DFT results

Formula, Space group, System, Theory, Remark, Result, expt.
triclinic C₅H₉NO₆S, "P1̄, triclinic", +3% uniaxial strain along [001], HSE06+D3, -, largest H–ligand distance in the first coordination shell 1.338 Å; ⟨ε⊥⟩ -0.564 %, -
PdIn2, Fm-3m, -, OFR2, -, volume per atom 21.4 Å³ per atom, -
C8H2I4O4, C2/m, at 4.5 GPa, HSE06+D3, -, cell parameter a 7.525 Å; b lattice parameter 11.53 Å; cell length c 6.315 Å; ρ 4.070 g cm⁻³; average nearest-neighbour interatomic distance 1.414 Å; I-site bond distance averaged over the first neighbor shell 2.049 Å, -
InGa4P3Sb2, Imm2, -0.8% uniaxial strain along [001], SevenNet-0 (machine-learned potential), -, volume per atom 25.0 Å³ per atom, -
tetragonal Hf₅AlRh₄, "P4/mmm, tetragonal", -, r²SCAN-L, doubtful: it includes the strain energy of another functional's geometry, E_form -0.71 eV atom⁻¹, -
triclinic C₁₂H₁₄N₄O₆Zn, "P1̄, triclinic", at 2 GPa, PET-OMAD-S+D3(BJ) (machine-learned potential), -, volume per atom 8.2 Å³ per atom, "C12H14N4O6Zn (P-1) at ambient pressure: volume = 9.92 Å³/atom (293 K, diffraction)"
SnGe2SiS8, P-4, -, DFT (r2SCAN), -, strong-absorption onset (α = 10 μm⁻¹) 3.211 eV; R(589 nm) 19.72 %; index of refraction n for 589 nm light 2.597; k at 589 nm 0.000; index of refraction n for 193 nm light 2.112; k at 193 nm 1.694, -
monoclinic GeCl₃F₃Si, "C2/m, monoclinic", at 2 GPa, DFT (LDA), -, directional harmonic mean hole mass ⟨1/mh*⟩⁻¹ 1.422 m_0, -